First-principles data

When InCuPbS3 [Cmcm] is calculated with DFT (PBEsol), the enthalpy of formation is -0.44 eV atom⁻¹. We ran PBEsol+DMFT on Nb8Mn [I4/mmm] and found that its maximum PM-phase persistent d-shell moment is 0.516 μB, its largest instantaneous d-shell moment m_inst is 2.064 μB and its effective mass enhancement is 1.194. We ran HSEsol on C2H4N4 [P2_1/c] (external pressure of 1.5 GPa) and found that its electron band mass is 1.49 m0. We ran r2SCAN meta-GGA on Sr2TiCrO6 [P1] and found that its theoretical E_CBM − E_VBM over the mesh k-points only (may exceed the true Eg, taken as 0 if below 0.1 eV) is 0.00 eV. When MgBe2Zn3Te6 [P3m1] is calculated with r2SCAN+D3(BJ) (remark: doubtful), the electron band mass is 0.41 m0. We ran MACE-MPA-0 (machine-learned potential) on NaAlAg2Cl6 [R3] (external pressure of 6 GPa) (remark: doubtful) and found that its average volume per atom is 20.3 Å³/atom. When SrCo4P3 [P4/mmm] (using the SrRh4P3 cell parameters) is calculated with PBEsol+DMFT, the maximum PM-phase persistent d-shell moment is 0.257 μB, the largest instantaneous d-shell moment m_inst is 1.453 μB and the effective mass enhancement is 1.452. When Ru2NiSn3 [Cmmm] (on the lattice of Fe2NiSn3) is calculated with r2SCAN meta-GGA (remark: doubtful), the spin polarization near EF is -26.00 %. When Ge20H46N2O2Zn2 [P-1] is calculated with r2SCAN+D3(BJ), the average volume per atom is 14.1 Å³/atom. We ran HSE06 hybrid DFT on ScAuSn [P-62m] and found that its average volume per atom is 21.1 Å³/atom. Experiment gives ScAuSn (F-43m) a volume of 22.04 Å³/atom (diffraction). When PdPtGe2S6 [Cm] (using the PdPtSi2S6 cell parameters) is calculated with r2SCAN-L, the theoretical lowest direct bandgap is 1.441 eV. When ZnTaNi2 [P4/mmm] is calculated with SevenNet-l3i5 (machine-learned potential) (remark: without LO-TO splitting), the maximum zone-center phonon frequency (no LO-TO splitting) is 220 cm^-1. We ran PET-MAD-S 1.6 (machine-learned potential) on MgRh4Al3 [I4/mmm] and found that its isotropic shear modulus μ (Hill approximation) is 110.1 GPa, its Hill Young's modulus EH is 271.4 GPa, its highest phonon frequency at q = 0 for the cell used in the calculation is 395.0 cm^-1, its configurational energy (P4/mmm ordering taken as zero) is 1.375 meV per atom, its Hill-averaged Poisson ratio is 0.232 and its polycrystalline P-wave velocity is 6.303 km s⁻¹. We ran MACE-MPA-0 (machine-learned potential) on MoAg [Pmma] and found that its enthalpy of formation is 0.47 eV atom⁻¹. When Fe3Mn2Pt4Ni3 [P2/m] is calculated with PET-OMat-S (machine-learned potential) (remark: not the ground state), the average volume per atom is 13.3 Å³/atom. When 1T-TaS2 (uniaxial strain ε = -0.75% along [11-20]) is calculated with r2SCAN+D3(BJ), the cell length a is 3.362 angstrom, the unit cell dimension c is 5.930 angstrom, the theoretical density is 7.042 g/cm³, the mean nearest-neighbour distance is 2.462 angstrom, the minimum first-shell coordination distance d_min of S is 2.462 angstrom and the longest S bond length in the first coordination shell is 2.466 angstrom. In the lab, unstrained TaS2 (1s, P-3m1) shows a density of 7.1 g/cm³ (pycnometry). In the lab, unstrained TaS2 (α, CdI2 type (C6), P-3m1) shows a = 3.346, c = 5.86 Å (X-ray diffraction).